Calculated properties

r2SCAN predicts that Mo$_2$TaNb (space group Fm-3m, No. 225) (remark: without LO-TO splitting) has a highest optical phonon frequency at Γ of 248 cm⁻¹.
PET-OMAD-S (machine-learned potential) gives CsCl-type ruthenium monosilicide (+1.5% uniaxial strain along [110]) (remark: without LO-TO splitting) a highest optical phonon frequency at Γ of 263 cm⁻¹.
PET-OMAD-S (machine-learned potential) predicts that CaO (calcium oxide) (at 8 GPa) (remark: without LO-TO splitting) has a highest optical phonon frequency at Γ of 312 cm⁻¹. Measurements on CaO (Fm-3m) at ambient pressure find a highest zone-centre phonon of 311 cm⁻¹.
PBEsol gives In$_2$Si$_2$O$_7$ (indium disilicate) (space group C2/m, No. 12) (remark: without LO-TO splitting) a highest optical phonon frequency at Γ of 1131 cm⁻¹. Experimentally, In2Si2O7 (C2/m) has a highest zone-centre phonon of 1175 cm⁻¹ (infrared spectroscopy).
PBEsol predicts that PdS (palladium sulfide) (space group P6$_3$/mmc, No. 194) (remark: without LO-TO splitting) has a highest optical phonon frequency at Γ of 222 cm⁻¹. In experiments on PdS (tetragonal PdS, P42/m), the highest zone-centre phonon is 400.1 cm⁻¹ (ceramic, 10 K, Raman scattering).
PBEsol gives Al$_2$BP$_3$ (space group I-4m2, No. 119) (remark: without LO-TO splitting) a highest optical phonon frequency at Γ of 640 cm⁻¹.
MACE-MPA-0 (machine-learned potential) predicts that RuRh (space group R-3m) (remark: without LO-TO splitting) has a highest optical phonon frequency at Γ of 182 cm⁻¹.
PET-MAD-S 1.6+D3(BJ) (machine-learned potential) gives ZnGeN$_2$ (zinc germanium nitride) (space group R-3m, No. 166) (-3.6% biaxial strain in the (0001) plane) (remark: without LO-TO splitting) a highest optical phonon frequency at Γ of 731 cm⁻¹. Experimentally, unstrained ZnGeN2 (Pna21) has a highest zone-centre phonon of 785.9 cm⁻¹ (single crystal, polarized micro-Raman).
PBEsol gives In3NP2 (space group Imm2) (remark: without LO-TO splitting) a highest optical phonon frequency at Γ of 503 cm⁻¹.
PBE predicts that NaCl-type lithium hydride (remark: without LO-TO splitting) has a highest optical phonon frequency at Γ of 586 cm⁻¹. In the lab, it shows a highest zone-centre phonon of 590.4 cm⁻¹ (zone-centre TO phonon).
PET-OMAD-S (machine-learned potential) predicts that HgRb$_2$O$_2$ (space group I4/mmm, No. 139) (remark: without LO-TO splitting) has a highest optical phonon frequency at Γ of 614 cm⁻¹.
PBEsol predicts that antifluorite magnesium germanide (remark: without LO-TO splitting) has a highest optical phonon frequency at Γ of 254 cm⁻¹.
PBEsol gives antifluorite lithium oxide (remark: without LO-TO splitting) a highest optical phonon frequency at Γ of 539 cm⁻¹. As measured, Li2O (Fm-3m) has a highest zone-centre phonon of 520 cm⁻¹ (antifluorite, powder, Raman spectroscopy).
r2SCAN gives AlCuTi$_2$ (space group P4/mmm, No. 123) (remark: without LO-TO splitting) a highest optical phonon frequency at Γ of 319 cm⁻¹.
PET-OMAD-S (machine-learned potential) predicts that L12 Ir$_3$Hf (remark: without LO-TO splitting) has a highest optical phonon frequency at Γ of 177 cm⁻¹.
PBEsol predicts that ZnMgO$_2$ (space group R3m, No. 160) (+0.75% biaxial strain in the (0001) plane) (remark: without LO-TO splitting) has a highest optical phonon frequency at Γ of 537 cm⁻¹.
r2SCAN gives cubic lanthanum dihydride (+3% biaxial strain in the (001) plane, other dimensions held) (remark: without LO-TO splitting) a highest optical phonon frequency at Γ of 905 cm⁻¹.
r2SCAN gives AlRuTi (space group I4mm, No. 107) (remark: without LO-TO splitting) a highest optical phonon frequency at Γ of 391 cm⁻¹.
PBEsol gives NbTa$_3$C$_4$ (space group Cmmm, No. 65) (remark: without LO-TO splitting) a highest optical phonon frequency at Γ of 683 cm⁻¹.
PET-OMAD-S (machine-learned potential) predicts that NbTi$_2$HfN$_4$ (space group P-6m2, No. 187) (remark: without LO-TO splitting) has a highest optical phonon frequency at Γ of 688 cm⁻¹.
SevenNet-0 (machine-learned potential) predicts that CuIr (space group P-3m1) (remark: without LO-TO splitting) has a highest optical phonon frequency at Γ of 193 cm⁻¹.
PBE gives B2 AlIr (remark: without LO-TO splitting) a highest optical phonon frequency at Γ of 278 cm⁻¹.
PBEsol gives TiRuRhAl (space group P4mm) (remark: without LO-TO splitting) a highest optical phonon frequency at Γ of 399 cm⁻¹.
PET-OMAD-S (machine-learned potential) gives CaMg2N2 (space group P-3m1) (remark: without LO-TO splitting) a highest optical phonon frequency at Γ of 502 cm⁻¹.